DFT results

crystal & space group & functional & volume [Å³/atom] & experiment \\
\hline
Mg$_{3}$SeS$_{2}$ & Cc & r2SCAN meta-GGA & 24 & - \\
FeRhAl2 & P4/mmm & DFT (PBEsol) & 12 & - \\
AgPtAuO$_{2}$ & C2/m & r2SCAN meta-GGA & 14 & - \\
VWSi$_{2}$ & Pm & r2SCAN meta-GGA & 13 & - \\
Ba$_{5}$CAs$_{2}$ & I4/m & r2SCAN meta-GGA & 37 & - \\
RuNbO$_{5}$ & P2$_{1}$/c & r²SCAN+rVV10 & 11 & - \\
CeNiAl$_{4}$ & Cmcm & r2SCAN meta-GGA & 18 & volume 18.17 Å³/atom (diffraction) \\
NbNSe & R$\bar{3}$m & r²SCAN+rVV10 & 17 & - \\